Simulation summary

YGa3 in Pm-3m
functional: LDA
density of states within about 0.2 eV of the Fermi level: 0.396 states/eV per atom

ordered Ta<sub>0.6</sub>Nb<sub>0.4</sub>C in #166, -1% biaxial strain in the (0001) plane
functional: PBEsol
density of states within about 0.2 eV of the Fermi level: 0.328 states/eV per atom
energy relative to the unstrained cell: 4.561 meV/atom
mean in-plane stress, positive in tension: -6.655 GPa

Pt<sub>3</sub>NiGeSi<sub>3</sub> in #6, at 4 GPa
functional: PBE
density of states within about 0.2 eV of the Fermi level: 0.273 states/eV per atom

ZnTaO<sub>3</sub> in #221
functional: vdW-DF
density of states within about 0.2 eV of the Fermi level: 0.393 states/eV per atom
shear modulus (Hill average): 63.28 GPa
Young's modulus (Hill average): 171.0 GPa
elastic constant C11: 373.9 GPa
elastic constant C12: 100.9 GPa
elastic constant C44: 35.64 GPa

WCo<sub>5</sub> in #47
functional: PBEsol
density of states within about 0.2 eV of the Fermi level: 1.171 states/eV per atom
spin polarisation near the Fermi level: -43.62 %
largest spin moment on one atom: 1.511 μB

Pt2GeSi in Pmc21, +0.75% biaxial strain in the (001) plane
functional: PBEsol
density of states within about 0.2 eV of the Fermi level: 0.256 states/eV per atom

V<sub>3</sub>B<sub>4</sub> in #71, +1.6% biaxial strain in the (001) plane, other dimensions held
functional: optB88-vdW
density of states within about 0.2 eV of the Fermi level: 0.450 states/eV per atom
energy relative to the unstrained cell: 8.864 meV/atom
mean in-plane stress, positive in tension: 10.19 GPa

RuHfBa2O6 in Fm-3m, uniaxial [001] strain of +1.5%, laterally clamped
functional: PBEsol
density of states within about 0.2 eV of the Fermi level: 0.281 states/eV per atom
spin polarisation near the Fermi level: -93.25 %
largest spin moment on one atom: 1.362 μB
energy relative to the unstrained cell: 2.977 meV/atom
uniaxial stress, positive in tension: 4.987 GPa

CuTlO<sub>2</sub> in #194
functional: PBEsol
remark: doubtful
density of states within about 0.2 eV of the Fermi level: 0.280 states/eV per atom

fcc Ir in Fm-3m
functional: PBE
density of states within about 0.2 eV of the Fermi level: 0.957 states/eV per atom
mean Fermi velocity: 7.625 10⁵ m/s
shear modulus (Hill average): 214.7 GPa
Young's modulus (Hill average): 535.4 GPa
elastic constant C11: 569.0 GPa
elastic constant C12: 244.4 GPa
observed: shear modulus 220.6 GPa, Young's modulus 524 GPa (bulk value), C11 580 GPa (single crystal, 300 K), C12 242 GPa (single crystal, 300 K)

SbBN2 in P-6m2, on the lattice of AlBN2
functional: rev-vdW-DF2
density of states within about 0.2 eV of the Fermi level: 0.312 states/eV per atom

Y<sub>3</sub>AlP<sub>4</sub> in #221
functional: LDA
density of states within about 0.2 eV of the Fermi level: 0.203 states/eV per atom

MgW in #65, -0.75% biaxial strain in the (001) plane
functional: PBE
density of states within about 0.2 eV of the Fermi level: 0.549 states/eV per atom
mean Fermi velocity: 5.251 10⁵ m/s
energy relative to the unstrained cell: 2.372 meV/atom
mean in-plane stress, positive in tension: -2.997 GPa

TaPtS<sub>4</sub> in #10
functional: rev-vdW-DF2
density of states within about 0.2 eV of the Fermi level: 0.554 states/eV per atom

Ni<sub>4</sub>Zn<sub>3</sub>Si<sub>3</sub> in #6
functional: LDA
density of states within about 0.2 eV of the Fermi level: 0.258 states/eV per atom

B1 zirconium nitride
functional: PBE
density of states within about 0.2 eV of the Fermi level: 0.333 states/eV per atom
mean Fermi velocity: 10.26 10⁵ m/s
shear modulus (Hill average): 152.5 GPa
Young's modulus (Hill average): 381.0 GPa
elastic constant C11: 537.6 GPa
elastic constant C12: 111.5 GPa
observed: shear modulus 153 GPa (rock salt, average shear modulus), Young's modulus 500 GPa (cubic), C11 471 GPa (rock salt), C12 88 GPa (rock salt)